crystal, space group, functional, remark, calculated bandgap energy [eV], experiment
bismuth tungstate, C2/m, r2SCAN, -, 2.4, -
LaCuO2, P3m1, DD-r2SCANH with spin-orbit coupling, -, 3.0, -
ordered Hg0.25Cd0.75Te, P-43m, HSE06, -, 1.1, "Hg0.25Cd0.75Te (alloy, F-43m): optical gap 1.03 eV (film, electrodeposited, annealed at 300 C, optical absorption)"
Ba5Cr5O14, P-3m1, HSE06, -, 0.3, -
Hg4BeS5, I-4, HSE06, -, 1.2, -
AgZn2GaO4, I-42m, HSE06, -, 1.6, -
GaAl3N4, Pm, an optimally tuned hybrid with spin-orbit coupling, -, 5.6, "Al0.75Ga0.25N (alloy, wurtzite, P63mc): band gap 5.25 eV (film, 300 K, deep-UV photoluminescence)"
TbSBr, P21/c, r2SCAN+rVV10, 4f levels left out, 3.0, -